Formation energy: theory against experiment

### cubic perovskite SrMoO3
| source | value | notes |
|---|---|---|
| DFT (PBEsol) | -2.498 eV/atom | calculated |
| HSE06 hybrid DFT | -2.353 eV/atom | calculated |
| RPA@r²SCAN | -2.545 eV/atom | calculated |
| r2SCAN meta-GGA | -2.636 eV/atom | calculated |
| DFT (PBE) | -2.396 eV/atom | calculated |
| lab | -306 kcal/mol, or -2.65 eV/atom | formation enthalpy, 298 K |
| lab | -295.6 kcal/mol, or -2.564 eV/atom | formation enthalpy, 298 K |
| lab | -1280 kJ/mol, or -2.653 eV/atom | formation enthalpy |

### alpha-CoSO4
| source | value | notes |
|---|---|---|
| r2SCAN meta-GGA | -1.409 eV/atom | calculated |
| r²SCAN+U | -1.553 eV/atom | calculated |
| lab | -888 kJ/mol, or -1.534 eV/atom | formation enthalpy, powder, 298.15 K, calorimetry |
| lab | -888.26 kJ/mol, or -1.5344 eV/atom | formation enthalpy, α, 298.15 K, solution calorimetry |

### tetradymite-type Bi2TeSe2
| source | value | notes |
|---|---|---|
| r2SCAN meta-GGA | -0.344 eV/atom | calculated |
| r²SCAN+D3 | -0.351 eV/atom | calculated |
| PBE+D3(BJ) | -0.313 eV/atom | calculated |
| DFT-LDA | -0.307 eV/atom | calculated |
| PET-MAD-S 1.6+D3(BJ) (machine-learned potential) | -0.366 eV/atom | calculated |
| lab | -128 kJ/mol, or -0.265 eV/atom | formation enthalpy |

### Bi8Se9 (R-3m)
| source | value | notes |
|---|---|---|
| r²SCAN+rVV10 | -0.383 eV/atom | calculated |
| rev-vdW-DF2 | -0.322 eV/atom | calculated |
| r²SCAN+D4 | -0.384 eV/atom | calculated |
| rVV10 | -0.337 eV/atom | calculated |
| SevenNet-l3i5+D3(BJ) (machine-learned potential) | -0.359 eV/atom | calculated |
| lab | -500 kJ/mol, or -0.305 eV/atom | formation enthalpy, powder, 298 K, EMF of concentration cells |

### rock-salt NaBr (Fm-3m)
| source | value | notes |
|---|---|---|
| DFT (PBEsol) | -1.675 eV/atom | calculated |
| DFT (PBE) | -1.66 eV/atom | calculated |
| DFT-LDA | -1.802 eV/atom | calculated |
| HSE06 hybrid DFT | -1.715 eV/atom | calculated |
| PBE0 | -1.726 eV/atom | calculated |
| lab | -361 kJ/mol, or -1.871 eV/atom | formation enthalpy, compiled standard enthalpy |
| lab | -86 kcal/mol, or -1.86 eV/atom | formation enthalpy, 298 K |
| lab | -361 kJ/mol, or -1.87 eV/atom | formation enthalpy, cubic, 298 K |

### CsCl-type YbPd
| source | value | notes |
|---|---|---|
| r²SCAN+rVV10 | -0.832 eV/atom | calculated |
| r2SCAN meta-GGA | -0.826 eV/atom | calculated |
| lab | -132 kJ/mol, or -0.684 eV/atom | formation enthalpy, Knudsen effusion mass loss and mass spectrometry |

### AlB2-type ScB2 (P6/mmm)
| source | value | notes |
|---|---|---|
| DFT (PBEsol) | -0.894 eV/atom | calculated |
| r²SCANh | -0.909 eV/atom | calculated |
| DFT (PBE) | -0.843 eV/atom | calculated |
| PBE0 | -0.888 eV/atom | calculated |
| DFT-LDA | -0.922 eV/atom | calculated |
| lab | -307 kJ/mol, or -1.06 eV/atom | formation enthalpy, 298 K, solute-solvent drop calorimetry |
| lab | -63.3 kcal/mol, or -0.915 eV/atom | formation enthalpy, 298 K |
| lab | -307 kJ/mol, or -1.061 eV/atom | formation enthalpy, AlB2 type, solution calorimetry |

### Ca2Pb (Pnma)
| source | value | notes |
|---|---|---|
| DFT (PBE) | -0.561 eV/atom | calculated |
| DFT (PBEsol) | -0.604 eV/atom | calculated |
| PET-OMat-S (machine-learned potential) | -0.556 eV/atom | calculated |
| rev-vdW-DF2 | -0.607 eV/atom | calculated |
| r2SCAN meta-GGA | -0.717 eV/atom | calculated |
| lab | -215.48 kJ/mol, or -0.74442 eV/atom | formation enthalpy, 298 K |

### B2 AuCd (Pm-3m)
| source | value | notes |
|---|---|---|
| DFT-LDA | -0.207 eV/atom | calculated |
| r2SCAN meta-GGA | -0.209 eV/atom | calculated |
| PET-OMat-S (machine-learned potential) | -0.176 eV/atom | calculated |
| DFT (PBE) | -0.192 eV/atom | calculated |
| DFT (PBEsol) | -0.202 eV/atom | calculated |
| lab | -37.8 kJ/mol, or -0.196 eV/atom | formation enthalpy |

### Cs2TaCl6 (Fm-3m)
| source | value | notes |
|---|---|---|
| r²SCAN+rVV10 | -2.045 eV/atom | calculated |
| DFT (PBE) | -1.721 eV/atom | calculated |
| rev-vdW-DF2 | -1.868 eV/atom | calculated |
| r2SCAN meta-GGA | -1.977 eV/atom | calculated |
| lab | -1711 kJ/mol, or -1.97 eV/atom | formation enthalpy, single crystal, 298 K |

### 1T-PtTe2
| source | value | notes |
|---|---|---|
| vdW-DF3-opt2 | -0.384 eV/atom | calculated |
| PET-OMat-S (machine-learned potential) | -0.428 eV/atom | calculated |
| DFT-LDA | -0.423 eV/atom | calculated |
| r2SCAN meta-GGA | -0.429 eV/atom | calculated |
| rev-vdW-DF2 | -0.379 eV/atom | calculated |
| lab | -81 kJ/mol, or -0.28 eV/atom | formation enthalpy, powder, 298.15 K, calorimetry |

### LaNi4Al (P6/mmm)
| source | value | notes |
|---|---|---|
| a learned potential, on a structure that the potential relaxed and DFT didn't, by a learned potential, on a structure that it relaxed and DFT didn't | -0.365 eV/atom | calculated |
| lab | -246.8 kJ/mol, or -0.4263 eV/atom | formation enthalpy, 298 K |
| lab | -58.6 kcal/mol, or -0.424 eV/atom | formation enthalpy, aluminum solution calorimetry |